Computed values

formula & symmetry & method & remark & result & experiment \\
\hline
Ni5O8 & R-3m & r2SCAN+U & - & maximum local magnetic moment 1.67 μB; magnetization 0.00 T; min(E$_{non}$-FM) − E$_{FM}$ -106 meV per magnetic atom & - \\
Co3PtGa5 & R3m & r2SCAN & - & maximum local magnetic moment 1.10 μB; magnetization 0.00 T; modulus of the electron spin polarization P(E$_F$) 0.00 % & - \\
Ca$_{13}$Zr$_2$Ir$_2$ & I4/mmm & r2SCAN & - & maximum local magnetic moment 0.05 μB; magnetization 0.02 T; modulus of the electron spin polarization P(E$_F$) 7 % & - \\
Ni$_2$PtGeO$_6$ & R3 & r2SCAN+U & - & maximum local magnetic moment 1.68 μB; magnetization 0.00 T; min(E$_{non}$-FM) − E$_{FM}$ -7 meV per magnetic atom & - \\
Fe$_3$GaGeTe$_3$ & P$\bar{3}$m1 & r2SCAN & the magnetic order is undecided & maximum local magnetic moment 2.81 μB; magnetization 0.45 T; modulus of the electron spin polarization P(E$_F$) 28 %; min(E$_{non}$-FM) − E$_{FM}$ 0.0 meV per magnetic atom & - \\
Fe$_3$Ni$_2$Cu$_3$ & P4/mmm & r2SCAN & the magnetic order is undecided & maximum local magnetic moment 2.96 μB; magnetization 1.29 T; modulus of the electron spin polarization P(E$_F$) 50 %; min(E$_{non}$-FM) − E$_{FM}$ 2 meV per magnetic atom & - \\
Ba$_3$Y$_2$Cu$_2$PtO$_{10}$ & C2/m & r2SCAN+U & - & maximum local magnetic moment 0.64 μB; magnetization 0.00 T; min(E$_{non}$-FM) − E$_{FM}$ -3 meV per magnetic atom & - \\
brannerite-type MnV2O6 & C2/m & r2SCAN & the magnetic order is undecided & maximum local magnetic moment 3.94 μB; magnetization 0.00 T; min(E$_{non}$-FM) − E$_{FM}$ -1 meV per magnetic atom & - \\
KNa$_2$CaFe$_2$(PO$_4$)$_3$ & C2/c & r2SCAN+U & - & maximum local magnetic moment 3.43 μB; magnetization 0.00 T; min(E$_{non}$-FM) − E$_{FM}$ -3 meV per magnetic atom & - \\
AlCrZr$_{12}$N$_{16}$ & P4/mmm & r2SCAN & the magnetic order is undecided & maximum local magnetic moment 2.37 μB; magnetization 0.09 T; modulus of the electron spin polarization P(E$_F$) 1 %; min(E$_{non}$-FM) − E$_{FM}$ -2 meV per magnetic atom & - \\
Mn$_5$Sc$_2$S$_8$ & I$\bar{4}$m2 & r2SCAN & - & maximum local magnetic moment 4.17 μB; magnetization 0.00 T; min(E$_{non}$-FM) − E$_{FM}$ -124 meV per magnetic atom & - \\
BaSrCrWO$_6$ & F$\bar{4}$3m & r2SCAN & - & maximum local magnetic moment 2.18 μB; magnetization 0.19 T; modulus of the electron spin polarization P(E$_F$) 100 %; min(E$_{non}$-FM) − E$_{FM}$ 228 meV per magnetic atom & - \\
V$_5$Ge$_3$ & I4/mcm & r2SCAN & - & maximum local magnetic moment 1.05 μB; magnetization 0.00 T; modulus of the electron spin polarization P(E$_F$) 0.00 %; min(E$_{non}$-FM) − E$_{FM}$ -20 meV per magnetic atom & - \\
Fe$_2$Pd & I4/mmm & r2SCAN & - & maximum local magnetic moment 3.07 μB; magnetization 1.87 T; modulus of the electron spin polarization P(E$_F$) 72 %; min(E$_{non}$-FM) − E$_{FM}$ 9 meV per magnetic atom & - \\
MnCo$_3$ & P4/mmm & r2SCAN & - & maximum local magnetic moment 3.36 μB; magnetization 2.29 T; modulus of the electron spin polarization P(E$_F$) 34 %; min(E$_{non}$-FM) − E$_{FM}$ 205 meV per magnetic atom & Co0.75Mn0.25 (alloy, Fm-3m): ordered moment = 0.6 μB (for Co, average moment), saturation moment per atom = 0.5 μB (magnetisation) \\
K2Ni2O3 & P21/c & r2SCAN+U & - & maximum local magnetic moment 1.60 μB; magnetization 0.00 T; min(E$_{non}$-FM) − E$_{FM}$ -38 meV per magnetic atom & - \\